First-principles data

Ca2Pd2Cd (Immm)
functional: r²SCAN
volume: 23 Å³/atom

Ag₂HgSnSe₂S₂ (C2)
functional: HSE06
volume: 27 Å³/atom

Cu₃Ga (P6₃/mmc)
functional: r²SCAN+rVV10
volume: 12 Å³/atom

Cd₂Si₂Sb₃P (C2)
functional: r²SCAN
volume: 28 Å³/atom

crednerite CuMnO₂
functional: r²SCAN+U+rVV10
volume: 11 Å³/atom
experimental value: volume 11.38 Å³/atom (diffraction)

UPtZn (Pnma), without spin polarization
functional: r²SCAN
volume: 18 Å³/atom

Ca₃Cu₁₂PdSn₁₆O₄₈ (Fmm2)
functional: HSE06
volume: 11 Å³/atom

Al₂SnO₅ (C2/c)
functional: r²SCAN+rVV10
volume: 11 Å³/atom

BiCd2O2(AsO4) (Cmc21)
functional: r²SCAN+rVV10
volume: 14 Å³/atom

Sr₃WO₆ (P2₁/c)
functional: HSE06
volume: 15 Å³/atom

Ca8TaNb7O24(O2)4 (P1)
functional: r²SCAN
volume: 14 Å³/atom

Ag₄In (Pnma)
functional: r²SCAN
volume: 18 Å³/atom